Simulation summary

compound, space group, system, method, remark, result, experiment
Cs2Al2P2S, C2/m, "(010) surface, 9.9 Å film", DFT-HSE06, -, calculated band gap 2.31 eV, -
BaAuBiSe₃(010) surface, P2₁/m, 4.2 Å film, DFT-HSE06, doubtful: it includes the strain energy of another functional's geometry, surface energy 0.33 J/m², -
NiTa₂O₆, P4₂/mnm, "Ga_Ni, 1 in 4", PBEsol+DMFT, -, largest lasting moment of a d shell in the paramagnet 1.858 μB; largest instantaneous moment of a d shell 1.905 μB, -
Cd₄S₃Se, Pmn2₁, -, DFT-r2SCAN, -, formation energy -0.81 eV per atom, -
SrPb₂F₆(110) surface, Immm, 10.1 Å film, DFT-HSE06, -, calculated band gap 5.75 eV, -
In₄Ga₄SSe₇, P1, "V_Ga⁰ (site 1 of 4), 32-atom cell, from the pure elements", r²SCAN+rVV10, -, formation energy 2.53 eV, -
RuSnPb, Ima2, -, SevenNet-l3i5 (machine-learned potential), -, transverse speed of sound in a polycrystal 1.388 km/s; elastic Debye temperature 168.0 K, -
α-Pt₂Si, -, "Zn_Pt, 12.5% Zn", r²SCAN-L, -, density of states within about 0.4 eV of the Fermi level 0.346 states/eV per atom, -
La₂PdCu₃Ge₄, P4̄m2, "V_Cu⁰ (5-fold site), 30-atom cell, from the pure elements", DFT-r2SCAN, -, formation energy 0.95 eV, -
YZr₅In₆(001) surface, Immm, 13.4 Å film, optPBE-vdW, -, calculated band gap 0.00 eV, -
Ta₅Ru₆Cu, Immm, -, PET-OMat-S (machine-learned potential), -, volume 15.5 Å³ per atom, -
MoPt₄, I4/m, -, GAM, doubtful: it includes the strain energy of another functional's geometry, formation energy -0.18 eV per atom, -
Ta₂MoMn(110) surface, P4/mmm, 6.6 Å film, DFT-HSE06, doubtful, spin polarisation near the Fermi level -16.09 %, -
NaSr₃TaO₆, R3̄c, "V_Sr⁰, 44-atom cell, from the pure elements", vdW-DF2, doubtful: it includes the strain energy of another functional's geometry, formation energy 8.72 eV, -
Au₅CuBi, P4/mmm, "Ge_Bi, 1 in 4", DFT-HSE06, -, density of states within about 0.4 eV of the Fermi level 0.289 states/eV per atom, -
Ti₇GaN₂, Fm3̄m, "P_N, 1 in 8", DFT-HSE06, doubtful: it includes the strain energy of another functional's geometry, substitution energy 3.25 eV, -
BaSrCl₄, R3̄m, "I_Cl (10-fold site), 1 in 16", DFT-PBEsol, -, substitution energy 1.33 eV, -
MnCo₂Si, P4/mmm, "Sb_Si, 1 in 8", DFT-PBEsol, -, substitution energy 2.08 eV, -
MgZn3O4, Cc, "neutral Zn vacancy (site 2 of 3), 32-atom cell", DFT-HSE06, -, calculated widest gap near the Fermi level 1.691 eV; calculated gap between filled and empty levels 0.253 eV; net spin moment of the cell 2 μB; largest spin moment on one atom 0.472 μB, "Mg0.25Zn0.75O (alloy, wurtzite, P63mc): band gap 3.8 eV (film, 300 K, optical absorption)"
SrAgCu₂(112̄0) surface, R3m, 4.3 Å film, DFT (LDA), doubtful: it includes the strain energy of another functional's geometry, surface energy 1.24 J/m², -
BaMgPtGe₂(100) surface, I4̄m2, 6.6 Å film, HSE03, doubtful: it includes the strain energy of another functional's geometry, surface energy 0.85 J/m², -
V₁₃Pd₃, Amm2, "Vac_V⁰ (site 3 of 7), 32-atom cell", r²SCAN+SOC, -, density of states within about 0.4 eV of the Fermi level 1.069 states/eV per atom, -
LaIrSb(101̄0) surface, P6̄2m, 19.4 Å film, DFT-r2SCAN, -, density of states within about 0.2 eV of the Fermi level 0.422 states/eV per atom, -
MnFe₃Se₄, P4̄2m, -, DFT-PBEsol, -, lattice constant a 5.330 Å; lattice constant c 5.296 Å, -
Sc₄Pt₃Ag, R3̄m, -, DFT-HSE06, -, density of states within about 0.4 eV of the Fermi level 0.480 states/eV per atom, -
Mg₂Sn₂GeO₈, C2/m, "Ga_Sn, 1 in 4", r²SCAN+D3(BJ)-ATM, -, substitution energy 1.24 eV, -
HfNbMn2, P4/mmm, "W substituting for Nb, 1 in 8", DFT (LDA), doubtful: it includes the strain energy of another functional's geometry, substitution energy -0.03 eV, -
La2Rh3CuGa4, P-4m2, -, r²SCAN+SOC, -, density of states within about 0.4 eV of the Fermi level 0.681 states/eV per atom, -
Cs₄RuO₄(001) surface, I4/m, 8.8 Å film, DFT-PBEsol, not the ground state, surface energy 0.22 J/m², -
Lu3Se2S2, P-1, -, DFT-PBEsol, -, density of states within about 0.4 eV of the Fermi level 0.220 states/eV per atom, -
Ir₂PdGa₃(110) surface, P4/mmm, 6.2 Å film, v2-sregTM, -, work function 4.84 eV, -
HfZrNb₂Sn₂, Fmm2, -, PBEsol+DMFT, -, calculated band gap 0.00 eV, -